{"compound": "Mg2ZnO3", "space_group": "Immm", "system": "(001) surface, 4.5 Å film", "method": "PBEsol", "computed minimum vertical band gap [eV]": 0.371}
{"compound": "ordered In0.5Ga0.5N", "space_group": "Pmc21, orthorhombic", "system": "(010) facet, 17.7 Å thick film", "method": "HSE06@PBE", "computed minimum vertical band gap [eV]": 1.275, "measured": "In0.5Ga0.5N (alloy, wurtzite, P63mc): band gap = 1.75 eV (film, 295 K, optical absorption)"}
{"compound": "Nb2O5", "space_group": "Pmmn, orthorhombic", "system": "(010) facet, 19.5 Å thick film", "method": "r2SCAN", "computed minimum vertical band gap [eV]": 2.217, "measured": "bulk Nb2O5 (orthorhombic, Pbam): band gap = 3.5 eV"}
{"compound": "ordered AlP0.8As0.2", "space_group": "I-4, tetragonal", "system": "(100) facet, 8.7 Å thick film", "method": "HSE06@PBE", "computed minimum vertical band gap [eV]": 1.547}